LDA run on NiAs-type niobium(II) sulfide (space group P63/mmc, no. 194), at 2.5 GPa finished: calculated Eg = 0.00 eV
evGW0@r2SCAN run on orthorhombic CsYHgSe3 (space group Cmcm, no. 63), +1.5% uniaxial strain along [010], other dimensions held finished: calculated direct band gap = 2.693 eV [measured: unstrained CsYHgSe3 (orthorhombic, Cmcm): optical gap = 2.54 eV (single crystal, (001) face)]
r2SCAN run on hexagonal ScZnGa (space group P-62m, no. 189) finished: calculated Eg = 0.00 eV
r2SCAN+D3(BJ)-ATM run on C10H8 (space group P21/c) finished: volume = 9.3 Å^3/atom [measured: volume = 10.22 Å³/atom (173 K, diffraction)]
PBEsol run on monoclinic BiPSe3 (space group P21/m, no. 11), on the lattice of BiAsSe3 (remark: doubtful: the gap is so narrow that the bands may be inverted) finished: me* = 0.15 m₀
r2SCAN run on rhombohedral CaY3Al8 (space group R3m, no. 160), -1% biaxial strain in the (0001) plane finished: calculated Eg = 0.00 eV
PBEsol run on orthorhombic Fr4AuBr3 (space group Cmmm, no. 65) finished: longitudinal wave speed cL in a polycrystal = 1.816 km s⁻¹, polycrystalline shear wave velocity = 0.958 km s⁻¹, θD from the mean sound velocity = 87.37 K
PBEsol+SOC run on Heusler MnCo2Si (space group Fm-3m, no. 225) finished: magnetic moment per atom = 1.25 Bohr magnetons per atom [measured: saturation moment per atom = 1.23 μB (L2_1 Heusler)]
rVV10 run on monoclinic C12H16CdN2S8 (space group C2/m, no. 12), +0.8% biaxial strain in the (010) plane (remark: doubtful) finished: harmonic mean of the directional hole effective masses = 2.375 m₀
LDA run on rhombohedral AgSn (space group R-3m, no. 166) finished: volume = 20.6 Å^3/atom
LDA run on tetragonal Ba2Al2O5 (space group P4/mmm, no. 123) (remark: doubtful) finished: harmonic mean of the directional hole effective masses = 0.950 m₀
PBEsol run on cubic vanadium(II) sulfide (VS) (space group Fm-3m, no. 225) (remark: not the ground state) finished: electronic DOS in a window of about ±0.2 eV centered on the Fermi energy = 1.603 states/eV per atom, avg. Fermi velocity vF = 2.643 10⁵ m/s, DOS spin polarization near EF = 53.69 %, maximum site-projected spin moment = 1.480 Bohr magnetons, relative energy vs. the Pnma polymorph = 424.6 meV per atom
HSE06+D3 run on triclinic C14H10N4O4 (space group P-1, no. 2), at 0.5 GPa finished: me* = 3.78 m₀
r2SCAN run on orthorhombic Ta3Mo5 (space group Imm2, no. 44), +2% biaxial strain in the (100) plane, other dimensions held finished: electronic DOS in a window of about ±0.2 eV centered on the Fermi energy = 0.512 states/eV per atom, ⟨σ∥⟩ (tension positive) = 10.83 GPa
r2SCAN+SOC run on orthorhombic Y2LuHf3Ir6 (space group Immm, no. 71) finished: volume = 18.3 Å^3/atom
r2SCAN run on monoclinic La3Pd2Ge4 (space group C2/m, no. 12), -1% uniaxial strain along [010] finished: electronic DOS in a window of about ±0.2 eV centered on the Fermi energy = 0.495 states/eV per atom, strain energy = 0.430 meV per atom, stress along the uniaxial loading direction (positive for tension) = -0.718 GPa
EV93 run on CH7N7O4 (space group Pc), at 2 GPa (remark: doubtful) finished: me* = 5.07 m₀
PBEsol run on orthorhombic Y3Rh2ZnAu2 (space group Ama2, no. 40) finished: volume = 19.9 Å^3/atom
vdW-DF-cx run on hexagonal Zr6RuTeSe (space group P-6, no. 174) finished: calculated Eg = 0.00 eV
r2SCAN run on orthorhombic TlNaBi2Ti4O12 (space group Amm2, no. 38) (remark: doubtful) finished: me* = 0.72 m₀
r2SCAN run on trigonal W2CoPt2Si4 (space group P3m1, no. 156) finished: electronic DOS in a window of about ±0.2 eV centered on the Fermi energy = 0.489 states/eV per atom
r2SCAN+rVV10 run on trigonal SnSb4Se7 (space group P-3m1, no. 164) finished: Hill-averaged shear modulus GH = 23.45 GPa, Young's modulus E in the Hill approximation = 58.40 GPa, stiffness matrix element C11 = 91.24 GPa, stiffness matrix element C12 = 26.84 GPa, stiffness matrix element C13 = 22.51 GPa
r2SCAN run on rhombohedral Cd6S5Te (space group R3, no. 146), -0.5% uniaxial strain along [1-100] finished: volume = 26.9 Å^3/atom
r2SCAN run on trigonal CsLuZnF6 (space group P312, no. 149) finished: formation enthalpy = -3.43 eV atom⁻¹